We ran HSE06+D3 on In2Ga4Te5Se in Cm, monoclinic (+3% (010) biaxial strain, out-of-plane dimension fixed) and found that its calculated minimum direct band gap is 1.554 eV, its elastic strain energy is 6.768 meV/atom and its average in-plane stress (tensile positive) is 1.173 GPa. We ran HSE06+D3(BJ) on alpha-SeO2 (-1.2% uniaxial deformation along [100]) and found that its calculated minimum direct band gap is 5.268 eV and its median optical transition energy is 8.553 eV. When Ge2SnSiO8 in Pmmm, orthorhombic (+2% uniaxial deformation along [001]) is calculated with HSE12, the calculated minimum direct band gap is 3.953 eV. When Pb3Be3S2Se4 in Cm, monoclinic (+1.5% uniaxial deformation along [010]) is calculated with DFT-PBEsol, the calculated minimum direct band gap is 1.283 eV. When C3Se2 in Cmce, orthorhombic (lattice parameters set to C3S2 values) is calculated with HSE06+D3(BJ), the calculated minimum direct band gap is 1.837 eV. When cotunnite (PbCl2) in Pnma, orthorhombic (strained +1.5% in shear between [010] and [100]) is calculated with evGW@r2SCAN, the calculated minimum direct band gap is 5.921 eV. When unstrained PbCl2 (orthorhombic, Pnma) is measured, the band gap is 4.88 eV (298 K). We ran hybrid DFT (HSE06) on AgH2OCl in Pmma (+1% biaxial strain in the (001) plane) and found that its calculated minimum direct band gap is 2.955 eV and its median optical transition energy is 10.35 eV. We ran MS2 on Rb2CaMgSb2 in P-4m2, tetragonal (+1% uniaxial deformation along [001]) and found that its calculated minimum direct band gap is 1.597 eV. When C2H4N2O2 in P21/c (at 1.5 GPa) is calculated with PBEsol+D3(BJ), the calculated minimum direct band gap is 3.482 eV. When SiSSe in P2 (on the lattice of GeSSe) is calculated with rev-vdW-DF2 (remark: doubtful: it relaxed to a cell whose proportions differ from the given one's by over 8%), the calculated minimum direct band gap is 0.429 eV. We ran PBE0@PBE on RbKBrI in P4/mmm, tetragonal (+1.6% (110) biaxial strain, out-of-plane dimension fixed) and found that its calculated minimum direct band gap is 5.809 eV. When HfGeN2O in Cc, monoclinic is calculated with TASK, the calculated minimum direct band gap is 5.120 eV. We ran M05-2X on Mo3S4Se2 in Cm, monoclinic and found that its calculated minimum direct band gap is 4.123 eV. We ran r2SCAN+D3(BJ) on GaB3N4 in Imm2 (at 4 GPa) and found that its calculated minimum direct band gap is 2.437 eV. When NaCdF3 in Pm-3m, cubic is calculated with DD-r2SCANH, the calculated minimum direct band gap is 9.809 eV and the median optical transition energy is 17.87 eV. We ran DFT-PBEsol on PdS6Br2 in P-1 (-0.5% uniaxial strain along [001]) and found that its calculated minimum direct band gap is 0.921 eV. We ran B3LYP on KAu2P in I-42d (+0.75% biaxial strain in the (001) plane) and found that its calculated minimum direct band gap is 1.982 eV. We ran GW (G0W0 from r2SCAN) on GaSF in P3m1 (at 0.5 GPa) and found that its calculated minimum direct band gap is 5.448 eV. We ran OFR2 on H4GeNBr3 in R3, rhombohedral and found that its calculated minimum direct band gap is 2.290 eV. We ran HSE06+D3 on C7H8N2O2 in Cc, monoclinic and found that its calculated minimum direct band gap is 2.762 eV and its hole conductivity effective mass (directional harmonic mean) is 2.640 m_0. In experiments on it, the optical gap is 2.49 eV (powder, diffuse reflectance). When W3MoO12 in Pmm2 (at 12 GPa) is calculated with HSE06@PBE, the calculated minimum direct band gap is 2.046 eV. When Sr2Cu2MgO2Se2 in I4/mmm, tetragonal (at 8 GPa) is calculated with TASK, the calculated minimum direct band gap is 2.958 eV. We ran HSE06+D3 on LiH3NI in P21, monoclinic and found that its calculated minimum direct band gap is 5.177 eV. When K2TeBrCl5 in I4mm (+1.2% uniaxial strain along [100]) is calculated with DFT (r2SCAN), the calculated minimum direct band gap is 2.833 eV. When La3CuSnSe7 in P63, hexagonal is calculated with HLE17, the calculated minimum direct band gap is 1.104 eV. We ran hybrid DFT (HSE06) on Pb2HfSe4 in I4/mmm, tetragonal and found that its calculated minimum direct band gap is 0.874 eV. When BiSbSeTe2 in C2, monoclinic is calculated with hybrid DFT (HSE06), the calculated minimum direct band gap is 0.938 eV. We ran revPBE0 on RbSc5Te4Se4 in Cm, monoclinic ((001) in-plane biaxial strain of +3.6%) and found that its calculated minimum direct band gap is 2.379 eV. We ran hybrid DFT (HSE06) on Hg2Mg3SSe4 in R3m, rhombohedral (+1.6% uniaxial deformation along [0001]) and found that its calculated minimum direct band gap is 1.029 eV, its elastic strain energy is 1.201 meV/atom and its uniaxial stress (+ tensile, − compressive) is 1.055 GPa. We ran DFT (r2SCAN) on Si5Ge4Sn in Imm2, orthorhombic (at 6 GPa) (remark: doubtful: the gap is so narrow that the bands may be crossed or inverted) and found that its calculated minimum direct band gap is 0.120 eV. When ZrSe3 in P21/m, monoclinic (under uniaxial strain of +1.6% in the [001] direction, other dimensions fixed) is calculated with rev-vdW-DF2 (remark: doubtful: the gap is so narrow that the bands may be crossed or inverted), the calculated minimum direct band gap is 0.496 eV. We ran LAK on Zn2GeSiN4 in I-4, tetragonal and found that its calculated minimum direct band gap is 3.434 eV.